Calculated properties

| crystal | space group | system | method | mean atomic volume [Å³ per atom] | measured |
|---|---|---|---|---|---|
| cubic rubidium fluoride RbF | Fm-3m, cubic | +2% [110] uniaxial strain | PBE | 23.1 | unstrained RbF (Fm-3m): volume = 22.43 Å³/atom (diffraction) |
| Ruddlesden–Popper Ti₃Sr₄O₁₀ | - | +1.6% [100] uniaxial strain | PBEsol | 12.6 | - |